According to PET-OMat-S (machine-learned potential), ordered Si0.0625Ge0.9375 (space group P3m1, No. 156) has an E_form of 0.01 eV per atom.
According to MACE-MPA-0 (machine-learned potential), SnSi3Ge4 (space group Amm2) (-2.4% biaxial strain in the (010) plane) has a cell volume per atom of 22.7 A^3/atom.
According to DFT (PBEsol), InAs (indium(III) arsenide) has a calculated Vickers hardness (empirical relation) of 4.007 GPa, a polycrystalline P-wave velocity of 4.039 km/s, a polycrystalline transverse sound velocity of 2.182 km/s and a θD from the mean sound velocity of 238.0 K. Experiment gives InAs (F-43m) a Vickers hardness of 3.3 GPa (sphalerite), a longitudinal speed of sound of 4.2 km/s, a transverse speed of sound of 2.35 km/s and a Debye temperature of 262 K (sphalerite, 0 K).
According to DFT (PBEsol), ordered In0.5Ga0.5AlO3 (space group R3, No. 146) (-2.4% [0001] uniaxial strain) (remark: doubtful) has an orientationally averaged effective hole mass (harmonic average) of 1.657 mₑ.
At the GLLB-SC level, ordered Cd0.5Mg0.5S (space group R3m, No. 160) (+1.5% (0001) biaxial strain, out-of-plane dimension fixed) shows a computed Eg of 3.41 eV.
At the MACE-MPA-0 (machine-learned potential) level, WMoN2 (space group P-3m1) (+4.5% shear strain between [0001] and [1-100]) shows an energy difference ΔE with respect to the unstrained lattice of 13.42 meV per atom and a shear stress of 9.577 GPa.
According to PBE+D3(BJ), MoSe2SnTe2 (space group P-6m2, No. 187) has a density of electronic states g(E) within roughly 0.2 eV on either side of the Fermi level of 0.308 states/eV per atom.
According to PET-OMAD-S (machine-learned potential), AlW (space group P3m1) has a cell volume per atom of 15.5 A^3/atom.
At the GW (G0W0 from PBE) level, BiSbO4 (space group Cmmm) (+1.6% uniaxial strain along [010]) shows a computed lowest direct bandgap of 2.773 eV.
At the rev-vdW-DF2 level, SnS (tin(II) sulfide) (space group P63/mmc, No. 194) shows a cell volume per atom of 24.9 A^3/atom. Measurements on SnS (Pnma) find a volume of 24.31 Å³/atom (diffraction).
At the DFT (PBE) level, ordered CdS0.5Se0.5 (space group Pm, No. 6) (-1% [100] uniaxial strain) shows an effective mass of electrons of 0.09 mₑ.
According to DFT (PBE), B2 RuSc (space group Pm-3m, No. 221) ((001) in-plane biaxial strain of -0.75%) has a theoretical density of 7.376 g/cm3, a ⟨dNN⟩ of 2.774 Å, a shortest Ru–X distance (X in the first shell) of 2.774 Å, a maximum distance from Ru to its first-shell neighbors of 2.774 Å and a strain along the (001) plane normal of 0.593 %. When unstrained RuSc (B2, Pm-3m) is measured, the density is 7.4 g/cm³.